DFT results

- Ga<sub>5</sub>PBi<sub>2</sub>Sb<sub>2</sub> (R3m): DFT (r2SCAN) volumetric mass density 6.115 g/cm^3, mean distance to the closest neighbouring atom 2.588 Å, a-axis lattice constant 4.307 Å, c-axis lattice parameter 52.80 Å, mean distance between the bismuth site and the 4 closest atoms 2.696 Å
- Cd2OSe (P3m1), at 1 GPa: PET-MAD-S 1.6 (machine-learned potential) lowest zone-centre optic mode frequency (negative when imaginary) 38.91 1/cm
- MgO (R3m): DFT (r2SCAN) (remark: doubtful: two programs disagree under PBEsol) c-axis lattice parameter 31.18 Å
- Sn<sub>2</sub>MgO<sub>5</sub> (Cmcm): PET-OMat-S+D3(BJ) (machine-learned potential) average lattice thermal conductivity at 300 K 8.073 W/(m K), average κ<sub>L</sub> at 300 K (isotopically pure) 8.164 W/(m K)
- BN (Fmm2), +2% biaxial strain parallel to (010): DD-PBE0 computed lowest direct bandgap 6.387 eV [measured: BN (hexagonal (h-BN), P63/mmc): smallest direct gap = 6.45 eV (film, doped, 300 K, photocurrent excitation spectroscopy)]
- GaAl6BN8 (P-4m2), +1% biaxial strain in the (001) plane: M06-HF computed lowest direct bandgap 9.839 eV
- Ca2In3GaTe8 (Pm), +2.4% biaxial strain in the (010) plane: DFT (r2SCAN) lowest zone-centre optic mode frequency (negative when imaginary) 18.50 1/cm
- AgIn3P2Se2 (P-4m2): hybrid DFT (HSE06) computed VBM–CBM gap 1.0 eV
- zinc-blende GaN (F-43m), -3% biaxial strain parallel to (110): DFT (r2SCAN) volumetric mass density 6.340 g/cm^3, mean distance to the closest neighbouring atom 1.915 Å, shortest Ga–neighbor distance in the first coordination shell 1.915 Å, longest Ga–X distance (X = first-shell neighbor) 1.936 Å, strain perpendicular to the (110) plane 1.889 % [measured: unstrained GaN (zincblende, F-43m): density = 6.08 g/cm³]
- LiBaTlSb2 (I-4m2): DFT (r2SCAN) V/N 31 A^3/atom
- Pb<sub>2</sub>TiO<sub>6</sub> (P-31m): DFT (PBEsol) compression modulus 168 GPa
- Na<sub>4</sub>H<sub>2</sub>O<sub>2</sub>BrCl (Pm): LC-ωPBE computed lowest direct bandgap 10.33 eV